First-principles data

| crystal | symmetry | case | functional | remark | conduction band minimum below the vacuum level [eV] | measured |
|---|---|---|---|---|---|---|
| pyrite-type CdS<sub>2</sub> (001) | Pa-3, no. 205 | d<sub>slab</sub> = 9.4 Å | HSE06@PBE | - | 3.47 | - |
| 3R-MoTe<sub>2</sub> | - | atomically thin sheet, 1-layer | DFT (LDA) | - | 3.31 | MoTe2 (P63/mmc): electron affinity 4.14 eV (film, 5.6 nm, UPS valence edge combined with the Tauc gap) |
| rhombohedral BiScSe<sub>2</sub>Te | R3m, no. 160 | atomically thin sheet, 1-layer | optB88-vdW | doubtful | 5.13 | - |
| rhombohedral CdCl<sub>2</sub> | R-3m, no. 166 | atomically thin sheet, 1-layer | revPBE+D3(BJ) | - | 3.85 | - |
| AlAs (110) | - | d<sub>slab</sub> = 12.0 Å | DFT-HSE06 | - | 4.16 | AlAs (zincblende, F-43m): electron affinity 3.5 eV (298 K) |
| BiSb<sub>3</sub>Se<sub>6</sub> | - | neutral Se vacancy (site 1 of 6) in a sheet, calculated in a cell of 20 atoms | DFT (LDA) | - | 4.69 | - |
| BN | - | Ge atom occupying a B lattice site in a sheet, on 1 of 16 sublattice sites | DFT-PBE | doubtful | 4.20 | - |
| orthorhombic ordered PbS<sub>0.5</sub>Se<sub>0.5</sub> (100) | Pmn2<sub>1</sub>, no. 31 | d<sub>slab</sub> = 8.6 Å | DFT-PBEsol | - | 3.56 | - |
| pseudobrookite-type MgTi<sub>2</sub>O<sub>5</sub> (001) | - | d<sub>slab</sub> = 15.0 Å | WC | - | 3.72 | - |
| ZrSnSe<sub>4</sub> | - | neutral Se on the Sn site in a sheet, calculated in a cell of 36 atoms | DFT-r2SCAN | - | 5.92 | - |
| ordered MoS<sub>1.5</sub>Se<sub>0.5</sub> | - | atomically thin sheet | WC | - | 4.15 | - |
| In2AlP3 | I-4m2 | (100) surface, 8.1 Å film | LAK | - | 3.93 | - |
| orthorhombic BaBiO<sub>2</sub>Cl (100) | Cmcm, no. 63 | d<sub>slab</sub> = 5.8 Å | DFT-r2SCAN | - | 3.30 | - |
| rhombohedral InGaSbBi (11-20) | R3m, no. 160 | d<sub>slab</sub> = 9.1 Å | DFT-PBEsol | - | 3.95 | - |
| quartz-type GeO<sub>2</sub> (0001) | - | d<sub>slab</sub> = 9.4 Å | DFT-PBE | - | 4.91 | - |
| GaAl4As5 | I-4 | (100) surface, 4.5 Å film | DFT-HSE06 | doubtful: the step to a band edge, which was taken from another method's bands, may not hold here | 4.45 | - |
| tetragonal CdIn<sub>2</sub>Se<sub>4</sub> (101) | I-42m, no. 121 | d<sub>slab</sub> = 15.9 Å | DFT-PBEsol | - | 5.01 | - |
| monoclinic Ga<sub>2</sub>Al<sub>3</sub>P<sub>4</sub>As (010) | Cm, no. 8 | d<sub>slab</sub> = 7.8 Å | DFT-r2SCAN | - | 4.25 | - |
| BiSbS<sub>3</sub> | - | atomically thin sheet | DFT-r2SCAN | - | 5.04 | - |
| monoclinic HfSn<sub>3</sub>S<sub>8</sub> | C2/m, no. 12 | atomically thin sheet, 1-layer | r2SCAN+D3(BJ) | - | 5.75 | - |
| 4H-PbI<sub>2</sub> | P6<sub>3</sub>mc, no. 186 | atomically thin sheet, 2-layer slab | RPBE+D3 | - | 3.62 | - |
| orthorhombic Ga<sub>2</sub>NP (100) | Pmn2<sub>1</sub>, no. 31 | d<sub>slab</sub> = 5.2 Å | DFT-PBEsol | - | 4.11 | - |
| Mg2SSe | P3m1 | (11-20) surface, 10.3 Å film | PBE+D3(BJ) | - | 3.43 | - |
| beta-Ga2O3 | C2/m | (100) surface, 17.9 Å film | HSE06@PBE | - | 4.43 | electron affinity 4 eV (single crystal, (100) face, photoemission spectroscopy) |